| formula | space group | case | measured | method | result |
|---|---|---|---|---|---|
| rock salt HfC | #225 | - | Poisson's ratio = 0.166 (NaCl type, 298 K, sample density 11.94 g/cm3, not fully dense), Debye temperature = 549 K (NaCl type, calorimetric) | optB88-vdW | Poisson's ratio (Hill) 0.190; longitudinal wave velocity of the polycrystalline aggregate 6.240 km s⁻¹; polycrystalline shear wave velocity 3.859 km s⁻¹; Debye temperature derived from elastic moduli 545.9 K |
| TaNbO5 | Pm | at 1.5 GPa | - | PET-MAD-S 1.6+D3(BJ) (machine-learned potential) | cell volume per atom 13.6 Å^3/atom |
| Pd | I4/mmm | - | Pd (Fm-3m): volume = 14.75 Å³/atom (diffraction) | r2SCAN | cell volume per atom 15.1 Å^3/atom |
| Sc$_3$Al$_2$InN$_6$ | #2 | P$\bar{1}$ chemical order, 43% hetero-pairs | - | r2SCAN | harmonic average of the effective mass of holes over crystal directions 0.507 m₀; ΔE vs. Cm order -3.308 meV per atom |